DFT results

Within DFT (LDA), mercury dibromide (HgBr2) in R-3m is found to have an average volume per atom of 28 Å³ per atom. Experiment gives HgBr2 (Cmc21) a volume of 32.73 Å³/atom (diffraction). Within DFT (PBE), B2 IrAl in Pm-3m is found to have an average volume per atom of 14 Å³ per atom. CaCd2As2 in P-3m1 was studied in DFT (PBEsol), where its average volume per atom equals 24 Å³ per atom. Measurements on CaCd2As2 (P-3m1) find a volume of 23.99 Å³/atom (diffraction). InAlSb2 in R3m was studied in DFT (LDA), where its average volume per atom equals 31 Å³ per atom. Within PET-OMat-S (machine-learned potential), yttrium monotelluride (YTe) in P-6m2 is found to have an average volume per atom of 30 Å³ per atom. As measured, YTe (Fm-3m) has a volume of 28.30 Å³/atom (diffraction). Within EAM (force field), TaMo3 in Cmmm is found to have an average volume per atom of 16 Å³ per atom. shandite-type Ni3Sn2S2 (uniaxial strain ∥ [0001]: +2.4%) was studied in MACE-MPA-0 (machine-learned potential), where its average volume per atom equals 17 Å³ per atom. When unstrained Ni3Sn2S2 (R-3m) is measured, the volume is 16.19 Å³/atom (diffraction). Within DFT (PBEsol), HfNi2Si2 in I4/mmm is found to have an average volume per atom of 13 Å³ per atom.